Computed values

Task: estimate the PBEsol result for an Au-for-Pt substitution in TiPtSi (space group P6₃mc) (substitution level 1/12).
Answer: density of states within about 0.4 eV of the Fermi level 0.454 states/eV per atom

Task: estimate the r²SCAN+SOC result for neutral antisite Bi on the Ca sublattice (site 2 of 2) in Ca₈BiSb₅ (space group I4̄) (28-atom simulation cell).
Answer: density of states within about 0.4 eV of the Fermi level 0.475 states/eV per atom

Q: What does TM give for a neutral vacant Sr site (site 2 of 2) in Sr₃Ta₂TiO₉ (space group P3̄m1) (30-atom simulation cell)?
A: The density of states within about 0.4 eV of the Fermi level is 0.211 states/eV per atom.

Q: What does PBEsol give for Sc₄SnC₂Sb (space group P6̄m2)?
A: The density of states within about 0.4 eV of the Fermi level is 0.326 states/eV per atom.

Task: estimate the HSE06 result for a B-for-S substitution in Sc₄SbS₂ (space group P2₁/m) (substitution level 1/8).
Answer: density of states within about 0.4 eV of the Fermi level 0.415 states/eV per atom

Q: What does WC give for a neutral W vacancy (site 1 of 2) in W4Mo3 (space group C2/m) (28-atom cell)?
A: The density of states within about 0.4 eV of the Fermi level is 0.585 states/eV per atom.

Q: What does r2SCAN give for a neutral As vacancy in Mg4Rh7As6 (space group Im-3m) (34-atom cell)?
A: The density of states within about 0.4 eV of the Fermi level is 0.337 states/eV per atom.

Q: What does r²SCAN+D3(BJ) give for a neutral vacant Mo site (site 1 of 2) in WTiMo₂S₈ (space group Pmm2) (24-atom simulation cell)?
A: The density of states within about 0.4 eV of the Fermi level is 0.557 states/eV per atom.

Experimentally, Ni0.5Pt0.5 (alloy, Fm-3m) has an ordered moment of 0.28 μB (for Ni, magnetic diffuse neutron scattering).
Task: estimate the HISS result for L10 NiPt (space group P4/mmm).
Answer: density of states within about 0.4 eV of the Fermi level 0.295 states/eV per atom, spin polarisation near the Fermi level -32.69 % and largest spin moment on one atom 1.341 μB

Q: What does r²SCAN+D3(BJ)-ATM give for a neutral vacant Sr site (16-fold site) in Sr₂Pd₅P₂ (space group P4/mmm) (36-atom simulation cell)?
A: The density of states within about 0.4 eV of the Fermi level is 0.399 states/eV per atom.

Q: What does PBEsol give for a neutral vacant Sn site (next to 2 Sn) in Sr₃AuSn₃ (space group P1̄) (28-atom simulation cell)?
A: The density of states within about 0.4 eV of the Fermi level is 0.411 states/eV per atom.

Task: estimate the HSE06+D3(BJ) result for TaNb₂WS₈ (space group P6̄m2).
Answer: density of states within about 0.4 eV of the Fermi level 0.433 states/eV per atom

Task: estimate the optPBE-vdW result for a neutral vacant O site in BaInTeO₆ (space group P312) (27-atom simulation cell).
Answer: density of states within about 0.4 eV of the Fermi level 0.608 states/eV per atom

Q: What does HISS give for an Ag-for-Mg substitution (5-fold site) in Mg₅Si₃ (space group I4/mcm) (substitution level 1/40)?
A: The density of states within about 0.4 eV of the Fermi level is 0.263 states/eV per atom.

Q: What does r2SCAN give for neutral antisite Mg on the Co sublattice in MgVRuCo (space group F4̄3m) (32-atom simulation cell) (remark: doubtful: the average over energy may be far from the value at the Fermi level itself, and can even change the other way)?
A: The density of states within about 0.4 eV of the Fermi level is 0.386 states/eV per atom.

Task: estimate the HSE06 result for a Sn-for-Bi substitution in Zr₆FeBi₂ (space group P31m) (substitution level 1/6) (remark: doubtful: the cells may differ in a second way, such as a distortion that only some of them made, so their differences needn't come from the stated change).
Answer: density of states within about 0.4 eV of the Fermi level 0.575 states/eV per atom

Task: estimate the AM05 result for Ti substituting for Hf (12-fold site) in Hf3Ni7 (space group P-1) (8.33% Ti).
Answer: density of states within about 0.4 eV of the Fermi level 0.699 states/eV per atom

Q: What does r²SCAN+rVV10 give for a Fe-for-Co substitution in CoAuSn₆ (space group R3̄) (substitution level 1/4) (remark: doubtful)?
A: The density of states within about 0.4 eV of the Fermi level is 0.465 states/eV per atom.

Q: What does AM05 give for a Ti-for-Al substitution in beta1-Cu₃Al (space group Fm3̄m) (substitution level 1/8)?
A: The density of states within about 0.4 eV of the Fermi level is 0.381 states/eV per atom.

Task: estimate the MS-B86bl result for an In-for-Si substitution in LaPdGa₂Si (space group C2) (substitution level 1/5).
Answer: density of states within about 0.4 eV of the Fermi level 0.309 states/eV per atom

Task: estimate the r2SCAN result for a neutral Ca self-interstitial in Ca₂CuN₂ (space group I4/mmm) (25-atom simulation cell) (remark: doubtful: the average over energy may be far from the value at the Fermi level itself, and can even change the other way).
Answer: density of states within about 0.4 eV of the Fermi level 0.558 states/eV per atom

Q: What does rev-vdW-DF2 give for As substituting for V in D022 VAl3 (space group I4/mmm) (1 in 9)?
A: The density of states within about 0.4 eV of the Fermi level is 0.355 states/eV per atom.

Task: estimate the r2SCAN result for Rh15Ir2Pt19 (space group Cm) (close pair).
Answer: density of states within about 0.4 eV of the Fermi level 1.477 states/eV per atom and interaction energy of the pair (negative for attraction) -0.087 eV

Q: What does r²SCAN+rVV10 give for a neutral F interstitial in W2Re2SSe7 (space group P1) (24-atom cell)?
A: The density of states within about 0.4 eV of the Fermi level is 0.297 states/eV per atom.